Calculated properties

crystal	space group	system	theory	remark	result	experiment
MnHgS2	Cm	-	r2SCAN0	-	maximum site-projected spin moment 4.457 μB	-
calcite-type manganese carbonate	-	-	LDA	not the ground state	maximum site-projected spin moment 4.810 μB	ordered moment = 5 μB (calcite, for Mn)
Ni2MnNa3O6	C2/m	-	PBE+U	-	maximum site-projected spin moment 3.130 μB	-
CoLiCsF4	P4/mmm	at 4.5 GPa	PBEsol+U	-	maximum site-projected spin moment 2.716 μB	-
MnVO3	R-3	at 1.5 GPa	PBEsol	-	maximum site-projected spin moment 3.916 μB	-
Cr3Zr4N7	C2/m	-	HSE06	-	maximum site-projected spin moment 3.327 μB	-
CrCsF5	Pmc21	-	PBE+U	-	maximum site-projected spin moment 2.020 μB	-
H4MnO2BrCl	Cm	-	HSE06	-	maximum site-projected spin moment 4.598 μB	-
V3Cu4SbO8	C2/m	-	r2SCAN	-	maximum site-projected spin moment 1.910 μB	-
MnLiGeO4	P21/m	-	r2SCAN	-	maximum site-projected spin moment 3.750 μB	-
vanadium dioxide	I4/m	at 15 GPa	PBEsol	-	maximum site-projected spin moment 0.980 μB	-
AlCoLa2O6	P4/mmm	-	HSE06	-	maximum site-projected spin moment 0.005 μB	-
kalininite (zinc thiochromite)	-	-1% uniaxial strain along [001]	WC	-	maximum site-projected spin moment 3.044 μB	-
YAgCr2O6	Pmn21	-	r2SCAN	-	maximum site-projected spin moment 2.550 μB	-
CrAuO2	C2/m	-	PBEsol	-	maximum site-projected spin moment 2.885 μB	-
VHgNa4O5	Cmcm	-	PBE+U	-	maximum site-projected spin moment 0.970 μB	-
Mo2CrLiO8	P-1	-	r2SCAN	-	maximum site-projected spin moment 2.830 μB	ordered moment = 2.3 μB (for Cr, low-temperature neutron diffraction)
Fe2NaGe3O9	P-1	-	r2SCAN	-	maximum site-projected spin moment 4.060 μB	-
Mo2CrCsO8	P-3m1	-	r2SCAN	-	maximum site-projected spin moment 2.800 μB	-
VYMg2O6	Cmcm	-	r2SCAN	-	maximum site-projected spin moment 0.000 μB	-
CrNaTeS4	P2/m	-1.5% uniaxial strain along [010]	PBE	-	maximum site-projected spin moment 2.848 μB; strain energy E_s 1.581 meV/atom; tension-positive uniaxial stress -1.367 GPa	-
D019 Mn3Ga	P63/mmc	on the lattice of Mn3Sn	PBE	-	maximum site-projected spin moment 2.867 μB	unstrained Mn3Ga (D0_19, P63/mmc): ordered moment = 2.4 μB (for Mn)
LiZnMnF6	P321	-	r2SCAN	-	maximum site-projected spin moment 3.770 μB	-
PtCrK4F12	R-3m	+1.5% biaxial strain in the (0001) plane, other dimensions held	r2SCAN	-	maximum site-projected spin moment 1.651 μB; strain energy E_s 1.068 meV/atom; average in-plane normal stress (+ tensile, − compressive) 0.701 GPa	-